We ran RPBE on ZrWGe2Si2 (C2) and found that its electronic density of states near the Fermi level (within about 0.2 eV) is 0.236 states/eV per atom. We ran r2SCAN meta-GGA on MnFePd3Ni3 (P-4m2, tetragonal) and found that its electronic density of states near the Fermi level (within about 0.2 eV) is 0.470 states/eV per atom, its spin polarization P close to the Fermi level is -45.26 % and its max. atomic spin moment ms is 3.959 Bohr magnetons. We ran PET-OMat-S (machine-learned potential) on Mo2Al (Fm-3m, cubic) and found that its atomic volume is 17.6 Å3/atom. When HfSiC2 (Cm, monoclinic) is calculated with DFT (PBEsol), the a is 21.54 Å, the lattice constant b is 3.286 Å, the lattice parameter c is 5.966 Å, the density is 7.535 g/cm3, the mean distance to the closest neighbouring atom is 1.959 Å and the conventional-cell β is 105.6 deg. We ran SevenNet-0+D3(BJ) (machine-learned potential) on ordered InSe0.75S0.25 (P3m1, trigonal) ((0001)-plane biaxial strain: -2%) and found that its atomic volume is 28.1 Å3/atom. When InAlO3 (R32, rhombohedral) is calculated with DFT (PBEsol) (remark: doubtful), the orientationally averaged effective hole mass (harmonic average) is 1.692 m0. We ran DFT (PBEsol) on lanthanum yttrium oxide (P3m1, trigonal) ((0001)-plane biaxial strain: +1%) and found that its lowest zone-center optical phonon frequency (negative if imaginary) is 119.6 cm^-1, its relative permittivity εr (electronic contribution, averaged over directions) is 4.720, its directionally averaged long-wavelength refractive index is 2.173 and its signed birefringence (nε − nω) is -0.032. When Hf4SnO10 (C2/m, monoclinic) is calculated with DFT-LDA (remark: doubtful), the electron effective mass m* is 2.20 m0. We ran DFT (PBE) on tetragonal BaTiO3 (P4mm) (+1% biaxial strain in the (001) plane) and found that its a is 4.031 Å, its lattice parameter c is 4.150 Å, its density is 5.742 g/cm3, its mean distance to the closest neighbouring atom is 2.100 Å, its d_min(Ba–first shell) is 2.819 Å and its longest Ba bond length in the first coordination shell is 2.968 Å. In the lab, unstrained BaTiO3 (P4mm) shows a density of 6.017 g/cm³. In the lab, unstrained BaTiO3 (tetragonal, P4mm) shows a = 3.994, c = 4.022 Å (polycrystal, X-ray diffraction). We ran DFT (PBE) on NaCl-type cesium iodide ((001)-plane biaxial strain: -1.5%) and found that its computed energy gap is 3.90 eV. Experimentally, CsI (B2 (CsCl type), Pm-3m) has a band gap of 6.4 eV (at zero pressure). When TiTaN2 (P4/mmm, tetragonal) is calculated with LAK (remark: doubtful), the mean carrier speed at the Fermi energy is 8.345 10⁵ m/s. When PbGeSi14 (P-42m, tetragonal) is calculated with PET-MAD-S 1.6 (machine-learned potential), the atomic volume is 21.3 Å3/atom. We ran PET-MAD-S 1.6 (machine-learned potential) on Ag2CuIn (P3m1, trigonal) ((0001)-plane biaxial strain: -1.5%) and found that its atomic volume is 17.1 Å3/atom. We ran DFT-LDA on Ga3P2As (P3m1) (+1.5% uniaxial strain along [0001]) (remark: without LO-TO splitting) and found that its ω_max(Γ) is 365 cm^-1. When ordered Ga0.625Al0.375Se (P3m1, trigonal) ((0001)-plane biaxial strain: +3%) is calculated with r2SCAN meta-GGA, the computed energy gap is 1.00 eV. We ran TASK on ordered W0.5Mo0.5Te2 (C2/m, monoclinic) (-0.75% strain applied along the [010] axis) and found that its orientationally averaged effective hole mass (harmonic average) is 0.598 m0. We ran DFT (PBE) on SnWO5 (I4mm) (remark: without LO-TO splitting) and found that its ω_max(Γ) is 992 cm^-1. We ran SevenNet-l3i5+D3(BJ) (machine-learned potential) on BaCl2 (P-62m) (-0.5% uniaxial strain along [11-20]) (remark: without LO-TO splitting) and found that its ω_max(Γ) is 219 cm^-1. We ran GW (G0W0@PBE) on cubic LAO (+3% [111] uniaxial strain, lateral dimensions fixed) and found that its computed Eg^dir is 4.827 eV. Experiment gives unstrained LaAlO3 (R-3c) a band gap of 5.6 eV (single crystal, optical measurement). We ran SevenNet-l3i5 (machine-learned potential) on Mo3RuCN3 (P3m1, trigonal) and found that its lowest zone-center optical phonon frequency (negative if imaginary) is -83.17 cm^-1. We ran DFT (PBEsol) on a 2D sheet of NbSSe (remark: doubtful) and found that its work function φ is 5.86 eV. When Ni3GeSi2 (Pmm2, orthorhombic) is calculated with RPBE (remark: doubtful: it includes the strain energy of another functional's geometry), the enthalpy of formation is -0.31 eV atom⁻¹. When NbWMo2Se8 (Imm2, orthorhombic) ((010)-plane biaxial strain: +1.5%) is calculated with PBE+D3(BJ), the a is 3.367 Å, the lattice constant b is 25.08 Å, the lattice parameter c is 5.831 Å, the density is 7.420 g/cm3, the mean distance to the closest neighbouring atom is 2.547 Å and the d_min(Se–first shell) is 2.539 Å. We ran CHGNet 0.3.0 (machine-learned potential) on PbRuO3 (Pm-3m, cubic) and found that its atomic volume is 12.8 Å3/atom.